DFT results

orthorhombic CuFeO(PO4) in Pnma by r2SCAN → volume per atom 10.8 Å3/atom [observed: volume = 10.77 Å³/atom (diffraction)]
hexagonal CaCuP in P63/mmc by HSE06 → calculated E_gap 0.59 eV [observed: CaCuP (hexagonal, planar Cu-P sheets, P63/mmc): band gap = 0.9 eV (film, optical transmission and reflection)]
tetragonal scandium orthoarsenate (ScAsO4) in P4/nbm by r2SCAN → mass density 4.98 g/cm3, energy above the lowest-energy combination of other phases 57 meV per atom
WOsGe in Pnma by r2SCAN → volume per atom 14.9 Å3/atom